Crystal, Space group, Case, Method, Computed energy band gap [eV], measured
monoclinic ordered Ga₀.₈Al₀.₂As, "Cm, No. 8", -, AM05, 0.48, "Ga0.8Al0.2As (alloy, F-43m): band gap 1.7 eV (film, host layers of quantum well solar cell)"
aluminium nitride, -, "(10-10) surface plane, film 8.1 angstroms in thickness", r²SCAN, 3.08, "bulk AlN (wurtzite, P63mc): band gap 6.1 eV (0 K)"
monoclinic SSb₄SeTe₄, "Pm, No. 6", "atomically thin sheet, 1L", PBE+D3(BJ), 0.86, -
tetragonal bismuthyl chloride, -, "atomically thin sheet, thickness of 2 layers", LDA (VWN), 2.56, bulk BiOCl (P4/nmm): band gap 3.2 eV (indirect)
orthorhombic As₂Ga₃P, "Imm2, No. 44", "(010) surface plane, film 5.9 angstroms in thickness", RPBE+D3, 0.52, -
rhombohedral indium(II) telluride, "R3m, No. 160", "atomically thin sheet, 1L", PBE+D3(BJ), 1.60, "InTe (P63/mmc): band gap 1.8 eV (film, 2 layers, scanning tunnelling spectroscopy)"
rutile titanium(IV) oxide, -, "(100) surface plane, film 11.6 angstroms in thickness", HSE06, 3.52, "bulk TiO2 (rutile, P42/mnm): band gap 3.0 eV"
orthorhombic MoO₄Si, "Cmmm, No. 65", -, PBE, 0.00, -
SnGeS4, I-4, -, GW (G0W0 from PBE), 3.21, -
NiAs-type NiTe, P63/mmc, "(11-20) surface, 9.9 Å film", PBE, 0.00, -
Li2CaSiO4, I-42m, "(100) surface, 5.0 Å film", LDA, 3.44, -
orthorhombic ordered Sn₀.₅Ge₀.₅O₂, "Cmmm, No. 65", "(100) surface plane, film 13.1 angstroms in thickness", PBE0@PBE, 2.83, -
Li2PdAl, F-43m, "(110) surface, 6.5 Å film", r²SCAN, 0.00, -
In2Al2P3As, Cmm2, -, HSE06@PBE, 1.87, -
monoclinic Hf₂S₅Se₃Sn₂, "Pm, No. 6", -, HSE06, 0.45, -
2H-gallium monosulfide, -, "atomically thin sheet, thickness of 3 layers", HSE06, 2.61, "GaS (2H hexagonal, P63/mmc): band gap 2.7 eV (few layers, 5 layers, spectroscopic imaging ellipsometry)"
orthorhombic Cd₃SSe₂, "Cmc2₁, No. 36", "(110) surface plane, film 4.2 angstroms in thickness", PBE, 2.19, -
cubic FeTa₃, "Fm-3m, No. 225", -, WC, 0.00, -
In2O3, -, "(0001) film, about 10 Å thick, with Ga for the outermost In", PBEsol, 1.73, -
Li4NH, I41/a, "(001) surface, 9.8 Å film", HSE06@PBE, 1.89, -
BaTaS3, P63/mmc, "(10-10) surface, 11.8 Å film", PBE, 0.00, -
beta-Sn3N4, P63/m, "(0001) surface, 6.9 Å film", PBEsol, 0.24, "bulk Sn3N4 (γ, spinel, Fd-3m): band gap 1.55 eV"
trigonal Cd₃SeTe₂, "P3m1, No. 156", "(11-20) surface plane, film 6.9 angstroms in thickness", GLLB-SC, 2.53, -
tetragonal MgO₂Pb, "P4/nmm, No. 129", -, LAK, 2.27, -
In2GaP3, I-4m2, "(100) surface, 8.1 Å film", LDA, 1.08, -
MoSeTe, P-3m1, "sheet, 1 layer", HSE06@PBE, 1.84, -
monoclinic HfS₈Sn₂Ta, "P2/m, No. 10", -, rev-vdW-DF2, 0.00, -
Co, -, "(0001) film, about 10 Å thick, with Cu for the outermost Co", PBEsol, 0.00, -
monoclinic ordered Hf₀.₅Zr₀.₅S₂, "P2₁/m, No. 11", "(010) surface plane, film 3.8 angstroms in thickness", PBEsol, 1.74, -
MgCdO2, P4/mmm, -, HSE06@PBE, 1.74, -
monoclinic B₂Ba₂CaO₆, "C2/m, No. 12", -, PBEsol, 4.09, -
tetragonal NiO₂Rb₂, "I4/mmm, No. 139", -, HSE06, 3.85, -